Computed values

With rSCAN, we obtain for GaAl in Pm-3m a N(E) within ~0.2 eV of E_F of 0.379 states/eV per atom and a mean carrier speed at the Fermi energy of 17.32 10⁵ m/s.
Calculations on WN in C2/m with revPBE yield a N(E) within ~0.2 eV of E_F of 0.203 states/eV per atom and a mean carrier speed at the Fermi energy of 5.848 10⁵ m/s.
With rev-vdW-DF2, we obtain for PtVGeSi in Pm (-3% biaxial strain in the (001) plane) a N(E) within ~0.2 eV of E_F of 0.612 states/eV per atom, a ΔE vs. the undeformed cell of 19.55 meV atom⁻¹ and a mean in-plane stress σ_∥ (positive = tensile) of -7.066 GPa.
Calculations on L12 Pt3V ((111) in-plane biaxial strain of -1%) with WC yield a N(E) within ~0.2 eV of E_F of 1.111 states/eV per atom, a spin polarization ratio near the Fermi energy of 72.42 % and a maximum spin magnetic moment on a single atom of 1.411 μB. Experiment gives unstrained Pt3V (phase not stated) an ordered moment of 1 μB (for V, 1.7 K, atomically ordered).
With DFT (PBEsol), we obtain for bcc niobium metal (at a pressure of 16 GPa) a N(E) within ~0.2 eV of E_F of 1.373 states/eV per atom and a mean carrier speed at the Fermi energy of 6.091 10⁵ m/s.
Calculations on a sheet of NbSnSe2Te2 (+4.8% biaxial strain in its plane) with MS2 yield a N(E) within ~0.2 eV of E_F of 0.442 states/eV per atom.
Calculations on TiScC2 in R-3m (-2% [0001] uniaxial strain) with DFT (PBEsol) yield a N(E) within ~0.2 eV of E_F of 0.438 states/eV per atom, a mean carrier speed at the Fermi energy of 5.662 10⁵ m/s, a ΔE vs. the undeformed cell of 3.701 meV atom⁻¹ and a uniaxial tensile stress (negative in compression) of -5.074 GPa.
With DFT (r2SCAN), we obtain for CaTaNb2O6 in Amm2 (on the lattice of BaTaNb2O6) (remark: doubtful) a N(E) within ~0.2 eV of E_F of 0.251 states/eV per atom.
With DFT (PBE), we obtain for Ni3PtGe2Si2 in Pm ((100) biaxial strain, ε_∥ = +1.5%, ε_⊥ = 0) a N(E) within ~0.2 eV of E_F of 0.353 states/eV per atom, a ΔE vs. the undeformed cell of 5.852 meV atom⁻¹ and a mean in-plane stress σ_∥ (positive = tensile) of 4.466 GPa.
Calculations on SnZrS2Se2 in P2/m with optB88-vdW yield a N(E) within ~0.2 eV of E_F of 0.204 states/eV per atom.
Calculations on CuCaOS in Pmmm (at a pressure of 4.5 GPa) with DFT (PBE) (remark: doubtful) yield a N(E) within ~0.2 eV of E_F of 0.242 states/eV per atom.
With TPSS, we obtain for CuInNF in R3m a N(E) within ~0.2 eV of E_F of 0.232 states/eV per atom and a mean carrier speed at the Fermi energy of 1.941 10⁵ m/s.
With DFT (PBEsol), we obtain for PtMoSi in F-43m a N(E) within ~0.2 eV of E_F of 1.310 states/eV per atom and a mean carrier speed at the Fermi energy of 2.405 10⁵ m/s.
Calculations on TiHfB2 in P21/m ((001) in-plane biaxial strain of +1%) with AM05 yield a N(E) within ~0.2 eV of E_F of 0.518 states/eV per atom.
Calculations on TiReS3Se in P3m1 with DFT-LDA yield a N(E) within ~0.2 eV of E_F of 0.631 states/eV per atom.
With DFT (PBEsol), we obtain for HfTi2BaO6 in I-42m a N(E) within ~0.2 eV of E_F of 0.453 states/eV per atom, a spin polarization ratio near the Fermi energy of 70.99 % and a maximum spin magnetic moment on a single atom of 0.539 μB.
Calculations on Sn2S3Te in P3m1 with DFT (PBEsol) yield a N(E) within ~0.2 eV of E_F of 0.397 states/eV per atom.
Calculations on In2BAs3 in P3m1 ((0001) in-plane biaxial strain of +1%) with DFT (PBE) yield a N(E) within ~0.2 eV of E_F of 0.070 states/eV per atom, a ΔE vs. the undeformed cell of 1.522 meV atom⁻¹ and a mean in-plane stress σ_∥ (positive = tensile) of 1.034 GPa.
With r²SCAN+rVV10, we obtain for Pb2Si3C4Ge in P3m1 a N(E) within ~0.2 eV of E_F of 0.146 states/eV per atom.
Calculations on tetrataenite (FeNi) (+1.5% [100] uniaxial strain, lateral dimensions fixed) with LDA (VWN) yield a N(E) within ~0.2 eV of E_F of 0.701 states/eV per atom, a mean carrier speed at the Fermi energy of 4.229 10⁵ m/s, a spin polarization ratio near the Fermi energy of -26.34 % and a maximum spin magnetic moment on a single atom of 2.498 μB. In experiments on unstrained FeNi (alloy, Fm-3m), the ordered moment is 2.6 μB (for Fe, neutron diffuse scattering).
Calculations on Sn2CGe in P3m1 with DFT (r2SCAN) yield a N(E) within ~0.2 eV of E_F of 0.161 states/eV per atom and a mean carrier speed at the Fermi energy of 4.008 10⁵ m/s.
Calculations on Pt2Ge in P63/mmc (at a pressure of 15 GPa) with DFT (PBE) yield a N(E) within ~0.2 eV of E_F of 0.670 states/eV per atom.
With DFT (PBEsol), we obtain for BiLiSe3 in R-3c a N(E) within ~0.2 eV of E_F of 0.522 states/eV per atom.
Calculations on PbSnAs2 in R3m (on the lattice of PbGeAs2) with PBE+D3(BJ) yield a N(E) within ~0.2 eV of E_F of 0.230 states/eV per atom and a mean carrier speed at the Fermi energy of 3.934 10⁵ m/s.